1. orthorhombic TiAu3 intermetallic [Pmmn, No. 59]: DFT-PBEsol E_f -0.4 eV per atom
2. LaGaSn [P6/mmm]: SevenNet-0 (machine-learned potential) GH 2.91 GPa, E_VRH 8.55 GPa, elastic modulus C11 65.36 GPa, elastic modulus C12 64.61 GPa, elastic modulus C13 36.25 GPa, elastic modulus C33 39.12 GPa
3. orthorhombic Co3GeSi [Cmcm, No. 63], NM calculation: DFT (LDA) average DOS within approximately ±0.4 eV of the Fermi level 0.932 states/eV per atom
4. hexagonal InSnCu2 intermetallic [P-6m2, No. 187]: DFT-HSE06 (remark: doubtful: it includes the strain energy of another functional's geometry) energy per atom referenced to the P-3m1-ordered phase with 50% unlike pairs -5.794 meV/atom
5. rhombohedral sodium chromium telluride (NaCrTe2) [R-3m, No. 166]: DFT-HSE06 (remark: doubtful: the gap is so narrow that the bands may be inverted) effective mass of electrons 0.28 m_e
6. Hf3Ni [Cmcm]: PET-OMat-S (machine-learned potential) (remark: without LO-TO splitting) highest optical phonon frequency at Γ 199 cm-1
7. monoclinic hafnium zirconium tantalum selenide (HfZr2TaSe8) [P2/m, No. 10], +1.6% uniaxial strain parallel to [100]: r2SCAN+D3(BJ) average DOS within approximately ±0.4 eV of the Fermi level 0.304 states/eV per atom, energy difference ΔE with respect to the unstrained lattice 2.254 meV/atom, applied uniaxial stress (σ > 0 for tension) 1.871 GPa
8. YPdSi [P63/mmc]: OFR2 E_f -1.0 eV per atom
9. tetragonal Sc2VPO8 [I-4m2, No. 119]: DFT-HSE06 calculated lowest direct bandgap 4.528 eV, directionally averaged hole effective mass (harmonic mean) 5.393 m_e [observed: ScV0.5P0.5O4 (alloy, I41/amd): band gap 3.46 eV (295 K, diffuse reflectance)]
10. delafossite copper indium oxide [R-3m, No. 166]: SevenNet-l3i5+D3(BJ) (machine-learned potential) (remark: without LO-TO splitting) highest optical phonon frequency at Γ 636 cm-1 [observed: highest zone-centre phonon 678 cm⁻¹ (3-layer polytype, powder, Raman)]
11. orthorhombic TiTaCo4Ir2 intermetallic [Pmm2, No. 25]: DFT-PBEsol mean atomic volume 12 Å^3/atom
12. tetragonal CoPd4Ni2Cu intermetallic [P4mm, No. 99]: DFT-PBEsol transverse wave speed cT in a polycrystalline solid 2.736 km s⁻¹, Debye temperature (elastic) 390.7 K